First-principles data

Formula	Symmetry	Case	Functional	Result	lab value
gallium arsenide (GaAs)	-	-	r2SCANh	calculated minimum direct energy gap 1.449 eV	band gap 1.42 eV (cubic, direct)
BaSbO3	R-3	-	HSE12s	calculated minimum direct energy gap 2.853 eV	BaSbO3 (breathing-distorted cubic perovskite, Fm-3m): smallest direct gap 2.54 eV (powder, 300 K, diffuse reflectance spectroscopy)
tetragonal In2Ga3P5	I-4m2	on the lattice of In2Ga3As5	DFT-HSE06	calculated minimum direct energy gap 1.169 eV	Ga0.6In0.4P (alloy, F-43m): optical gap 1.85 eV (continuous film 3-3.5 nm thick on GaP(111), ion-implanted and annealed, light absorption edge extrapolation)
orthorhombic molybdenum trioxide	-	-	DFT-HSE06	calculated minimum direct energy gap 0.982 eV	MoO3 (orthorhombic alpha-MoO3, Pnma): smallest direct gap 3.2 eV (nanostructure, diffuse reflectance spectroscopy)
In3ScO6	R-3	on the lattice of Y3ScO6	DFT-HSE06	calculated minimum direct energy gap 3.049 eV	-
zinc-blende gallium nitride	F-43m	+3% uniaxial strain along [111], other dimensions held	DFT-PBEsol	calculated minimum direct energy gap 1.443 eV	unstrained GaN (zincblende, F-43m): band gap 3.3 eV (0 K, direct)
rhombohedral ScLiSe2	R3m	-	HISS	calculated minimum direct energy gap 3.459 eV	-
CdHg3Te4	I-42m	-	HSE12	calculated minimum direct energy gap 0.518 eV	-
monoclinic As2OSe2	C2/m	-	r2SCAN+D3(BJ)	calculated minimum direct energy gap 1.186 eV	-
MgZnO2	P-4m2	-	PBEsol0+SOC	calculated minimum direct energy gap 4.305 eV	MgZnO2 (alloy, P63mc): band gap 4.5 eV (film)
CdZn2STe2	I-4m2	-1.5% uniaxial strain along [001]	GLLB-SC	calculated minimum direct energy gap 1.577 eV	-
Rb3AgI4	Cmmm	-	SOGGA11-X	calculated minimum direct energy gap 5.291 eV	-
rhombohedral cadmium sulfide (CdS)	R3m	+2.25% biaxial strain in the (0001) plane	DFT-HSE06	calculated minimum direct energy gap 2.053 eV; strain-induced change in total energy 7.759 meV atom⁻¹; direction-averaged in-plane stress σ_ip (positive for tension) 2.133 GPa	unstrained CdS (hexagonal, P63mc): band gap 2.42 eV
tetragonal Na2HgSiS4	I-42m	on the lattice of Ag2HgSiS4	HISS+SOC	calculated minimum direct energy gap 3.524 eV	-
tetragonal calcium thioaluminate (CaAl2S4)	P-42m	-	DFT-HSE06	calculated minimum direct energy gap 3.901 eV	CaAl2S4 (Fddd): band gap 4.83 eV (single crystal, 13 K, optical absorption)
monoclinic SrCaO4	C2	-1.5% biaxial strain in the (001) plane	DFT-HSE06	calculated minimum direct energy gap 5.622 eV; strain-induced change in total energy 3.281 meV atom⁻¹; direction-averaged in-plane stress σ_ip (positive for tension) -2.320 GPa	-